In the lab, WMoS4 (alloy, P63/mmc) shows a band gap of 2.2 eV (1 layer, 300 K, scanning tunnelling spectroscopy). We ran optB88-vdW on a sheet of WMoS4 in Pmma (3 layers) and found that its calculated E_g is 1.07 eV.

We ran rev-vdW-DF2 on the PdRb₂Te₂(100) surface in Immm (4.0 Å film) and found that its E_vac − E_F is 3.58 eV.